* Rb$_{2}$ScAgCl$_{6}$ [Fm$\bar{3}$m]: TM volume 27.1 Å³/atom
* VFe2Ni [R-3m]: optB86b-vdW calculated band gap 0.00 eV
* MgZn3Te4 [P-43m]: r²SCAN static dielectric constant 9.7
* rock-salt CdS, -0.5% biaxial strain in the (110) plane: GGA-PBEsol volume 19.6 Å³/atom [measured: unstrained CdS (F-43m): volume 24.81 Å³/atom (diffraction)]
* Ca$_{2}$In$_{2}$S$_{5}$ [P$\bar{3}$m1], -0.8% biaxial strain in the (0001) plane: HSE06+D3 calculated band gap 1.79 eV
* AuCa₂N [R-3m]: HSE06 calculated smallest direct gap 1.340 eV
* BaLaCd$_{2}$Zn$_{2}$ [P$\bar{3}$m1]: r2SCAN+SOC formation energy -0.35 eV/atom
* YOs [P6$_{3}$/mmc]: MACE-MPA-0 (machine-learned potential) (remark: without LO-TO splitting) highest zone-center phonon 210 cm-1
* ScZrIn [I4mm]: r²SCAN resistivity times mean free path, ρλ (in the basal plane) 12.69 10⁻¹⁶ Ω m², resistivity times mean free path, ρλ (along c) 40.06 10⁻¹⁶ Ω m²
* PbSnSTe [P2$_{1}$/m]: GGA-PBEsol bulk modulus 49 GPa
* 2H-BaNiO₃, -1% [0001] uniaxial strain: HSE06 calculated band gap 3.34 eV
* ordered Hf$_{2}$In$_{0.5}$Ga$_{0.5}$ [C2/m]: HSE06 density of states within about 0.2 eV of the Fermi level 0.355 states/eV per atom
* Na$_{3}$WO$_{3}$F$_{3}$ [R3], +1.2% uniaxial strain along [0001]: DD-PBE0 calculated band gap 8.59 eV
* AlPt2Zn2Ga2 [R-3m]: r²SCAN density of states within about 0.2 eV of the Fermi level 0.290 states/eV per atom
* ZnAl$_{2}$S$_{4}$ [P$\bar{4}$2m], on the lattice of ZnAl2Se4: DD-RSH-CAM calculated smallest direct gap 3.861 eV
* Zr$_{3}$CN [R32]: SevenNet-0 (machine-learned potential) volume 15.3 Å³/atom